beta-CsCoO2: theory against experiment

### Néel temperature
| source | value | notes |
|---|---|---|
| r2SCAN meta-GGA | 379 K | calculated |
| experiment | 423.7 K | by muon-spin relaxation |